Simulation summary

tetragonal NiSi (nickel monosilicide) [I4₁/amd, #141] / WC / density of states within about 0.2 eV of the Fermi level 0.564 states/eV per atom / mean Fermi velocity 4.315 10⁵ m/s
hexagonal FeGeN₂ [P6₃/mmc, #194] / PET-OMat-S (machine-learned potential) (remark: without LO-TO splitting) / highest zone-center phonon frequency 691 cm-1
orthorhombic Pd₃RhCo₆ [Amm2, #38] / r2SCAN meta-GGA (remark: doubtful: it includes the strain energy of another functional's geometry) / energy of mixing from Rh2Co3 and Pd2Co3 in the I4/mmm structure 8.874 meV/atom
hexagonal Zn₇Al [P6̄m2, #187] / r2SCAN meta-GGA / volume 15.0 Å³/atom
W8AlB3 [P422] / r2SCAN meta-GGA / density 16.31 g/cm³ / mean distance to the nearest neighbour 2.367 Å / lattice constant a 5.715 Å / lattice constant c 4.769 Å / mean distance from B to its 10 nearest neighbours 2.409 Å / mean distance from Al to its 10 nearest neighbours 2.495 Å
cubic Al₄P₃N [P4̄3m, #215] / PET-MAD-S 1.6 (machine-learned potential) / bulk modulus 104 GPa
monoclinic GeAsSe [C2/m, #12] / MACE-MPA-0+D3(BJ) (machine-learned potential) / volume 24.3 Å³/atom; vs lab value: GeAsSe (Pnna): volume 24.94 Å³/atom (diffraction)
rhombohedral HgZn₄S₄Te [R3m, #160] / r²SCAN+rVV10 / formation energy -0.71 eV/atom
rhombohedral La₂FeZnO₆ [R3̄, #148] / PBEsol+SOC / density of states within about 0.2 eV of the Fermi level 0.569 states/eV per atom / largest spin moment on one atom 1.696 μB / largest orbital moment on one atom, in size 0.070 μB
tetragonal BaCd₃S₄ [P4/mmm, #123], at 2 GPa / r2SCAN meta-GGA / volume 23.2 Å³/atom
La2CdO2 [I4/mmm], on the lattice of La2ZnO2 / DFT-LDA / density of states within about 0.2 eV of the Fermi level 0.592 states/eV per atom
cubic Ba₄Cu [Pm3̄m, #221], in the Ba₄Pt lattice / r2SCAN meta-GGA / lowest optical phonon at the zone centre (negative if imaginary) 34.09 cm⁻¹